Computed values

* RbCuMnN2 (space group P-4m2), at 6 GPa: DFT (PBE) volume 15.4 Å³/atom
* orthorhombic AlB7N8 (space group Imm2): PBE+D3(BJ) volume 9.5 Å³/atom
* tetragonal GeSi4C5 (space group I-4m2), -1.2% uniaxial strain along [110]: GFN1-xTB (tight binding) volume 11.4 Å³/atom
* orthorhombic WTaO4 (space group Cmmm), at 5 GPa: DFT (PBEsol) volume 11.2 Å³/atom
* L12 Ni3Mn: TPSS volume 11.0 Å³/atom; vs measured: volume 11.60 Å³/atom (diffraction)
* tetragonal MoRe3O12 (space group P4/mmm): PET-OMAD-S (machine-learned potential) volume 13.3 Å³/atom
* monoclinic TaPO5 (space group C2/c): WC volume 12.7 Å³/atom; vs measured: TaPO5 (P21/c): volume 14.08 Å³/atom (diffraction)
* ZrTiN2 (space group R-3m): DFT (PBE) volume 10.9 Å³/atom